Task: estimate the PBE result for FePd2Pt (Fmmm, orthorhombic) (ferromagnetic (100) sheets with alternating magnetization).
Answer: density of states within about 0.4 eV of the Fermi level 1.023 states/eV per atom, largest spin moment on one atom 3.237 μB and energy relative to the ferromagnetic start 70.81 meV per Fe atom

Q: What does LDA give for rock-salt SnS (Fm-3m)?
A: The formation energy is -0.53 eV per atom.
In the lab, SnS (Pnma) shows a formation enthalpy of -100 kJ/mol (298 K).

Task: estimate the r2SCAN result for hcp In (remark: doubtful: it includes the strain energy of another functional's geometry).
Answer: energy relative to the R-3m structure 14.60 meV/atom

Task: estimate the GW (G₀W₀@PBE) result for ZnSiN2 (R3m) (+1.6% biaxial strain in the (0001) plane).
Answer: computed smallest direct gap 1.749 eV

Q: What does PBEsol give for CuAl2-type CrSb2 (I4/mcm) (spins alternating (110) planes)?
A: The density is 8.470 g/cm³ and the mean distance to the nearest neighbour is 2.790 Å.
In experiments on CrSb2 (loellingite, Pnnm), the density is 7.25 g/cm³ (80 K).

Task: estimate the PET-OMat-S (machine-learned potential) result for Sn2CGe (P-4m2, tetragonal).
Answer: lowest optical phonon at the zone centre (negative if imaginary) 74.34 cm⁻¹

Task: estimate the PBE result for Hf2ZrTaO8 (Pmm2, orthorhombic) (+0.5% isotropic strain within the (001) plane).
Answer: volume 11.3 Å³ per atom

Q: What does PBEsol give for SnGe (Pmma) (at 6 GPa)?
A: The lattice constant a is 4.161 Å, the lattice constant b is 4.198 Å, the lattice constant c is 5.970 Å, the density is 6.094 g/cm³, the mean distance to the nearest neighbour is 2.508 Å and the mean distance from the Sn site to its 4 nearest neighbours is 2.634 Å.

Task: estimate the PBE result for BNbO4 (Cmmm, orthorhombic).
Answer: electron effective mass 0.76 electron masses

Q: What does MACE-MPA-0 (machine-learned potential) give for ScNbC2 (R-3m, rhombohedral) (-0.5% isotropic strain within the (0001) plane)?
A: The energy relative to the unstrained cell is 0.783 meV/atom and the mean in-plane stress, positive in tension is -2.110 GPa.

Q: What does LAK give for LiAgH2 (R-3m) (remark: doubtful: it includes the strain energy of another functional's geometry)?
A: The formation energy is -0.03 eV per atom.

Q: What does LDA give for scacchite (MnCl2) (remark: not the ground state)?
A: The lowest optical phonon at the zone centre (negative if imaginary) is 151.1 cm⁻¹.

Task: estimate the r²SCAN+rVV10 result for Nb2O5 (Pmmn, orthorhombic) (+0.75% isotropic strain within the (010) plane).
Answer: computed smallest direct gap 3.418 eV
When unstrained Nb2O5 (orthorhombic, Pbam) is measured, the band gap is 3.5 eV.

Q: What does HSE06@PBE give for β-Ga2O3 (C2/m)?
A: The computed smallest direct gap is 4.023 eV.
Measurements on it find a smallest direct gap of 4.9 eV (β, ARPES).

Q: What does PET-OMat-S (machine-learned potential) give for rutile (TiO2) (under biaxial strain of +1.5% in the (001) plane, other dimensions fixed) (remark: without LO-TO splitting)?
A: The highest zone-center phonon is 733 cm⁻¹.
In experiments on unstrained TiO2 (rutile, P42/mnm), the highest zone-centre phonon is 24.78 THz (B2g mode, Raman scattering).

Task: estimate the PBEsol result for ScIn3O6 (R3, rhombohedral).
Answer: electron effective mass 0.26 electron masses

Task: estimate the PBE result for Sr2Au2SiGe (Pmm2, orthorhombic).
Answer: density of states within about 0.2 eV of the Fermi level 0.525 states/eV per atom

Task: estimate the EAM (force field) result for Ni2Cu3 (R-3m) (+3% uniaxial strain along [0001], other dimensions held).
Answer: energy relative to the unstrained cell 8.929 meV/atom and uniaxial stress, positive in tension 8.183 GPa

Q: What does PBE give for CoPd5Tl2B2 (P4/mbm, tetragonal)?
A: The formation energy is 0.13 eV per atom.

Task: estimate the SevenNet-l3i5 (machine-learned potential) result for Sr2TiZrO6 (P4/mmm).
Answer: volume 13.5 Å³ per atom

Q: What does PET-MAD-S 1.6 (machine-learned potential) give for Hf4Zr3C3N4 (I4mm, tetragonal) (uniaxially strained by -1% along [100])?
A: The energy relative to the unstrained cell is 1.340 meV/atom and the uniaxial stress, positive in tension is -3.450 GPa.

Task: estimate the PBE+D3(BJ) result for RbKH4N2 (Pm, monoclinic) (uniaxially strained by -1.5% along [100]).
Answer: hole mass (harmonic mean over directions) 1.482 m_e

Task: estimate the PBEsol result for Sn4SSeTe2 (C2/m, monoclinic) (lattice fixed to that of Ge4SSeTe2).
Answer: computed band gap 0.00 eV

Q: What does PBE give for Sr2Mn2ZnBi3 (I4mm, tetragonal)?
A: The magnetic moment is 0.86 μB per atom.

Q: What does PBE give for MgTiO3 (R-3, rhombohedral) (lattice fixed to that of MnTiO3)?
A: The mean distance to the nearest neighbour is 1.929 Å and the mean distance from the Mg site to its 6 nearest neighbours is 2.161 Å.

Q: What does PET-MAD-S 1.6+D3(BJ) (machine-learned potential) give for a sheet of WMoS2Se2 (+1.6% uniaxial strain along a shortest lattice vector) (remark: without LO-TO splitting)?
A: The highest zone-center phonon is 396 cm⁻¹.

Q: What does r2SCAN give for sulvanite-type Cu3TaS4?
A: The lattice constant a is 5.495 Å, the density is 5.003 g/cm³ and the mean distance to the nearest neighbour is 2.325 Å.
In experiments on Cu3TaS4 (P-43m), a = 5.519 Å (powder, X-ray diffraction).

Q: What does r2SCAN give for Sr2HfTiO6 (Amm2, orthorhombic)?
A: The lattice constant a is 7.960 Å, the lattice constant b is 5.712 Å, the lattice constant c is 5.741 Å, the density is 6.330 g/cm³, the mean distance to the nearest neighbour is 2.091 Å and the shortest distance from Hf to its first shell of neighbours is 2.010 Å.

Task: estimate the MACE-MPA-0 (machine-learned potential) result for ScCo6AsP3 (P-6m2, hexagonal).
Answer: shear modulus (Hill average) 92.86 GPa and Young's modulus (Hill average) 240.8 GPa

Task: estimate the PBEsol result for Al2Si2O7 (Fd-3m, cubic) (P = 6 GPa).
Answer: lowest optical phonon at the zone centre (negative if imaginary) -171.0 cm⁻¹, mean electronic relative permittivity 3.552, long-wavelength refractive index (mean over directions) 1.885 and birefringence (extraordinary less ordinary index) 0.000
In experiments on Al2Si2O7 (high-pressure phase), the refractive index is 1.757 (at 589 nm, mean index, synthesised above about 100 kbar, possible OH content).

Task: estimate the BLYP result for Ti2AlC (P63/mmc) (on the lattice of V2AlC).
Answer: density of states within about 0.2 eV of the Fermi level 0.381 states/eV per atom

Task: estimate the PBEsol result for Si3C2Ge (I-4m2) (-3% biaxial strain in the (001) plane).
Answer: volume 12.6 Å³ per atom